Computed values

formula	space group	theory	formation energy [eV atom⁻¹]	experiment
zinkosite (zinc sulphate)	-	DFT (r2SCAN)	-1.57	formation enthalpy = -983 kJ/mol (powder, standard thermochemical table)
KHf2Au3Ga3	P-6m2	r2SCAN+rVV10	-0.48	-
BeAl2C2	I-42d	DFT-PBEsol	-0.15	-
tetragonal CuGeSbTe	#113	r2SCAN+rVV10	-0.01	-
Hg4Zr12N11	P-3m1	DFT (r2SCAN)	-1.59	-
trigonal RbGd2CuO4	#164	r2SCAN+U+rVV10	-2.76	-
ZnSc3Ga5TiO15	C2/m	DFT (r2SCAN)	-2.72	-
tetragonal KCu2PS4	#121	HSE06+D3	-0.62	-
orthorhombic Sr7CrTa4V4O24	#16	r2SCAN+U	-3.13	-
Ba4Sb6O19	I41/amd	DFT (r2SCAN)	-2.05	-
hexagonal La3MnSi5	#189	DFT (r2SCAN)	-0.71	-
monoclinic NaMn4CoBi4	#12	DFT (r2SCAN)	-0.04	-